Li2Mg2SbP (space group P4mm) by PET-OMat-S (machine-learned potential) -> volume per atom 21.6 Å³ per atom
RbSbO$_{2}$ (space group C2/c, #15) by AM05 -> volume per atom 21.4 Å³ per atom
Zn$_{3}$S$_{2}$Te (space group I$\bar{4}$m2, #119) by r²SCAN -> volume per atom 22.3 Å³ per atom
Ca2PbWO6 (space group C2/m) by OFR2 -> volume per atom 14.1 Å³ per atom
ScGa2AlN4 (space group Amm2), +0.75% uniaxial strain along [100] by r²SCAN -> volume per atom 12.0 Å³ per atom
Pd$_{3}$Ti (space group I4/mmm, #139) by r²SCAN -> volume per atom 14.8 Å³ per atom; vs observed: Pd3Ti (Pm-3m): volume 13.94 Å³/atom (diffraction)
Sn$_{8}$PtCu (space group C222, #21) by HISS -> volume per atom 23.5 Å³ per atom
TeSe$_{2}$ (space group C2/m, #12) by rVV10 -> volume per atom 28.6 Å³ per atom
yttrium monoaluminate (space group R$\bar{3}$c, #167), (0001) plane strained biaxially by +2.4% by PET-MAD-S 1.6 (machine-learned potential) -> volume per atom 10.5 Å³ per atom; vs observed: unstrained YAlO3 (P63/mmc): volume 12.34 Å³/atom (diffraction)
Sr2AlO3H (space group I4mm), at 12 GPa by GGA-PBEsol -> volume per atom 11.7 Å³ per atom
Ga$_{4}$NP$_{2}$Bi (space group Pmm2, #25) by r²SCAN -> volume per atom 20.2 Å³ per atom
Bi$_{3}$ScAs$_{4}$O$_{16}$ (space group P2, #3) by HISS -> volume per atom 12.3 Å³ per atom
ordered Mg$_{0.5}$Hg$_{0.5}$Te (space group Pmn2$_{1}$, #31) by HSE -> volume per atom 31.9 Å³ per atom
CAS2 (space group P$\bar{3}$, #147) by r²SCAN -> volume per atom 12.8 Å³ per atom; vs observed: CaAl2Si2O8 (P-1): volume 12.85 Å³/atom (diffraction)
AgRh$_{2}$MgB (space group P4/mmm, #123) by SevenNet-l3i5 (machine-learned potential) -> volume per atom 14.7 Å³ per atom
strontium metatantalate (space group C2/m, #12) by MS-B86bl -> volume per atom 15.2 Å³ per atom; vs observed: SrTa2O6 (Pnma): volume 13.12 Å³/atom (diffraction)
Cu$_{2}$La$_{4}$O (space group I4/mmm, #139) by optB86b-vdW+U -> volume per atom 25.1 Å³ per atom
IrNbTaTi (space group F$\bar{4}$3m, #216) by r²SCAN -> volume per atom 16.1 Å³ per atom
SnIn$_{5}$ (space group Cmmm, #65) by SOGGA -> volume per atom 25.2 Å³ per atom
Sr$_{2}$OS (space group R$\bar{3}$m, #166) by LAK -> volume per atom 22.5 Å³ per atom
ZrIr2Zn (space group P4/mmm) by BLYP -> volume per atom 16.7 Å³ per atom
ordered Cd$_{0.6}$Zn$_{0.4}$Se$_{0.8}$Te$_{0.2}$ (space group Cm, #8), under an applied pressure of 4 GPa by HISS -> volume per atom 25.5 Å³ per atom
BeHg$_{4}$Se$_{4}$Te (space group Imm2, #44) by GGA-PBEsol -> volume per atom 27.3 Å³ per atom
Ga$_{2}$La$_{2}$O$_{2}$Se$_{3}$S (space group Pmc2$_{1}$, #26) by r2SCAN+D3(BJ) -> volume per atom 19.7 Å³ per atom